Computed values

Within r²SCAN, Cr<sub>4</sub>Tc<sub>2</sub>NiAl<sub>2</sub>B<sub>6</sub> [Cmmm] is found to have a maximum local magnetic moment of 1.24 μ_B, a volume magnetization μ<sub>0M</sub> of 0.00 T, a modulus of the electron spin polarization P(E<sub>F</sub>) of 0.00 % and an energetic preference for ferromagnetism over the lowest-lying alternative ordering of -27 meV per magnetic atom. Within r²SCAN, the (010) surface of Cs2Cu2TiTe4 [C222] (remark: may be polar) is found to have a surface energy of 0.68 J/m2. SrLa<sub>2</sub>Re<sub>4</sub>O<sub>12</sub> [Pmm2] was studied in HSE06, where its maximum local magnetic moment equals 1.46 μ_B and its volume magnetization μ<sub>0M</sub> equals 0.56 T. Cu<sub>3</sub>NiO<sub>5</sub> [P1] was studied in r2SCAN+U, where its maximum local magnetic moment equals 1.66 μ_B, its volume magnetization μ<sub>0M</sub> equals 0.09 T, its modulus of the electron spin polarization P(E<sub>F</sub>) equals 70 % and its energetic preference for ferromagnetism over the lowest-lying alternative ordering equals -78 meV per magnetic atom. Within r²SCAN, SrMg<sub>2</sub>O<sub>3</sub> [Immm] is found to have an enthalpy of formation of -2.90 eV per atom. TiNb<sub>3</sub>VTe<sub>2</sub>Se<sub>6</sub> [P6<sub>3</sub>/mmc] was studied in GGA-PBEsol (remark: the magnetic order is undecided), where its maximum local magnetic moment equals 0.20 μ_B, its volume magnetization μ<sub>0M</sub> equals 0.01 T, its modulus of the electron spin polarization P(E<sub>F</sub>) equals 70 % and its energetic preference for ferromagnetism over the lowest-lying alternative ordering equals 1 meV per magnetic atom. Within HSE06, with r2SCAN's spin-orbit correction, MgGeAs2 [I-42d] (light: sun, lifetime: 1, gap: HSE06, bands: semilocal) is found to have a calculated cell absorber E<sub>g</sub> of 1.52 eV. Zr<sub>2</sub>Co<sub>2</sub>NiCuIn<sub>2</sub> [P-4m2] (double counting: fixed, bands: r2scan, kelvin: 600) was studied in r2SCAN+DMFT at 600 K with a fixed double counting, where its DMFT magnetic-ion character of the band-edge states (lesser of the two edge values, 0 if there is no gap or a broad band defines it) equals 0.00 %. Within r²SCAN, WGaSi [Pbcm] is found to have a density of 9.85 g/cm3, a formation energy with respect to competing phases of 116 meV atom⁻¹, an E<sub>coh</sub> of 5.24 eV per atom and a density of states at the Fermi level of 0.40 per eV per atom. Within r²SCAN, LuFe<sub>3</sub> [R-3m] is found to have a magnetic moment per atom of 1.63 μB per atom. Within r2SCAN+rVV10, MgCoSe<sub>3</sub> [C2/m] is found to have an enthalpy of formation of -0.67 eV per atom. Within r²SCAN, Ba<sub>4</sub>Be<sub>4</sub>Si<sub>19</sub> [R3c] is found to have a magnetic moment per atom of 0.00 μB per atom. SnSiSe<sub>3</sub> [Cc] was studied in HSE06, where its calculated band gap equals 1.30 eV. Within r²SCAN, bismuth(III) phosphate (BiPO<sub>4</sub>) [P2<sub>1</sub>3] is found to have an enthalpy of formation of -2.07 eV per atom. In experiments on BiPO4 (monoclinic, P21/c), the formation enthalpy is -1173 kJ/mol, or -2.026 eV/atom. Fe3O2(BO3) [P2/m] was studied in r2SCAN+U (remark: the magnetic order is undecided), where its magnetic moment per atom equals 0.00 μB per atom. Within HSE06, MnGaF3 [R3m] is found to have a magnetic moment per atom of 0.00 μB per atom. Within r²SCAN, V<sub>2</sub>NiSb<sub>2</sub> [P-6m2] is found to have a density of 7.51 g/cm3, a formation energy with respect to competing phases of 41 meV atom⁻¹, an E<sub>coh</sub> of 4.04 eV per atom and a density of states at the Fermi level of 0.15 per eV per atom. The (101) surface of Fe<sub>5</sub>BeB<sub>2</sub> [I4/mcm] was studied in r²SCAN, where its vacuum work function equals 4.29 eV. YTe2 [P4/nmm] (no spin) was studied in r2SCAN+rVV10, where its enthalpy of formation equals -1.38 eV per atom. Sr2FeO3F [P4/nmm] was studied in r2SCAN+U, where its maximum local magnetic moment equals 3.78 μ_B, its volume magnetization μ<sub>0M</sub> equals 0.00 T and its energetic preference for ferromagnetism over the lowest-lying alternative ordering equals -214 meV per magnetic atom. Fe<sub>7</sub>Al [C2/m] was studied in r²SCAN, where its magnetic moment per atom equals 2.19 μB per atom. BaHgGe<sub>2</sub>O<sub>6</sub> [P2<sub>1</sub>] was studied in r²SCAN, where its enthalpy of formation equals -1.83 eV per atom. Within r2SCAN+rVV10, ZnCrTiSe<sub>3</sub>S [Cm] is found to have an enthalpy of formation of -1.09 eV per atom. Within r²SCAN, MgMn<sub>4</sub>Ge<sub>3</sub> [Cmcm] is found to have a density of 6.36 g/cm3, a formation energy with respect to competing phases of 58 meV atom⁻¹, an E<sub>coh</sub> of 3.45 eV per atom and a density of states at the Fermi level of 0.41 per eV per atom. Co2PtSb [I-4m2] was studied in r²SCAN, where its enthalpy of formation equals 0.04 eV per atom. LaMn2N2 [P-3m1] was studied in r²SCAN, where its cell volume per atom equals 13.6 Å3/atom. Within r²SCAN, CsMnIrH<sub>6</sub> [P4/nmm] is found to have a calculated smallest direct gap of 2.15 eV. Ta<sub>2</sub>Bi<sub>2</sub>O [P-1] was studied in r2SCAN+rVV10, where its calculated band gap equals 0.00 eV. Within r2SCANh, Na2Ti3Cl8 [R-3m] is found to have a cell volume per atom of 24.0 Å3/atom. As measured, it has a volume of 24.20 Å³/atom (diffraction). Within r²SCAN, La<sub>4</sub>Zn<sub>5</sub>P [P2/m] (remark: the magnetic order is undecided) is found to have a maximum local magnetic moment of 0.16 μ_B, a volume magnetization μ<sub>0M</sub> of 0.02 T and a modulus of the electron spin polarization P(E<sub>F</sub>) of 4 %. yttrium aluminum garnet (Y<sub>3</sub>Al<sub>5</sub>O<sub>12</sub>) [Pm] was studied in r²SCAN, where its magnetic moment per atom equals 0.00 μB per atom. Within r2SCAN+rVV10, the (110) surface of strontium iodide (SrI<sub>2</sub>) [Pbca] is found to have a surface energy of 0.31 J/m2.